DFT results

Q: What does r2SCAN+rVV10 give for Ca1 Ir2 La1 [Fm-3m, #225]?
A: The volume is 21.1 Å³/atom.

Task: estimate the r2SCAN+SOC result for Ag4 Sc1 Y1 [C2/m, #12] (biaxial ε∥ = +1.5%, (010) plane).
Answer: volume 20.1 Å³/atom

Task: estimate the r2SCAN result for Y2Ni2Al [Immm].
Answer: volume 18.7 Å³/atom

Q: What does r2SCAN-L give for Hf2 Pd1 [I4/mmm, #139]?
A: The volume is 19.4 Å³/atom.
As measured, it has a volume of 19.48 Å³/atom (diffraction).

Q: What does rigid-ion Morse (force field) give for Ca1 O5 Sn2 [Cmcm, #63]?
A: The volume is 14.2 Å³/atom.

Task: estimate the PBEsol+U result for EuFCl [P4/nmm].
Answer: volume 19.1 Å³/atom

Q: What does rVV10 give for HfSn4S3Se7 [P3m1]?
A: The volume is 25.8 Å³/atom.

Task: estimate the HSE06 result for Cu1 Ni1 [C2/m, #12].
Answer: volume 11.1 Å³/atom

Q: What does r2SCAN+D3(BJ)+SOC give for Al3 Ga2 In1 Sb6 [P3m1, #156]?
A: The volume is 29.7 Å³/atom.

Q: What does LDA give for HfAgSn2 [P4/mmm]?
A: The volume is 20.1 Å³/atom.

Q: What does PBEsol give for AgCu2PTe4 [I-42m]?
A: The volume is 26.3 Å³/atom.

Q: What does LDA give for In2 S1 Se5 [P1, #1]?
A: The volume is 25.8 Å³/atom.

Q: What does optB86b-vdW give for Ca1 Cl2 N2 [C2/m, #12] (biaxial ε∥ = +2.4%, (001) plane)?
A: The volume is 25.9 Å³/atom.

Task: estimate the vdW-DF3-opt1 result for Cs1 F6 Rb1 Te1 [P3, #143] (biaxial ε∥ = -0.5%, (0001) plane) (remark: doubtful: it relaxed to a cell whose proportions differ from the given one's by over 8%).
Answer: volume 18.3 Å³/atom

Q: What does r2SCAN give for Co1 V1 Zr1 [Imma, #74]?
A: The volume is 14.9 Å³/atom.

Task: estimate the HSE06 result for Ni1 Si2 [Fm-3m, #225].
Answer: volume 13.0 Å³/atom
When Ni1 Si2 (Fm-3m) is measured, the volume is 13.17 Å³/atom (diffraction).

Task: estimate the r2SCAN+rVV10+SOC result for Mg1 Pb2 Te4 Zn1 [R3m, #160].
Answer: volume 37.1 Å³/atom

Task: estimate the r2SCAN result for MgTe [F-43m].
Answer: volume 33.8 Å³/atom
Measurements on MgTe (P63mc) find a volume of 32.42 Å³/atom (diffraction).

Q: What does LDA give for Al1 B3 N3 P1 [R3m, #160]?
A: The volume is 8.3 Å³/atom.

Task: estimate the MACE-MPA-0 (machine-learned potential) result for Ag4 In1 O8 Y3 [R-3m, #166].
Answer: volume 16.8 Å³/atom

Q: What does r2SCAN+SOC give for Cu1 Ge1 P1 S1 [R3m, #160]?
A: The volume is 18.7 Å³/atom.

Q: What does vdW-DF2 give for Ga1 In1 S2 Se1 [Cm, #8]?
A: The volume is 27.6 Å³/atom.

Q: What does PET-OMat-S (machine-learned potential) give for Gd1 H1 S1 [P6₃/mmc, #194]?
A: The volume is 15.7 Å³/atom.

Task: estimate the PBEsol result for Ag1 Co2 Hf1 [P4/mmm, #123].
Answer: volume 13.8 Å³/atom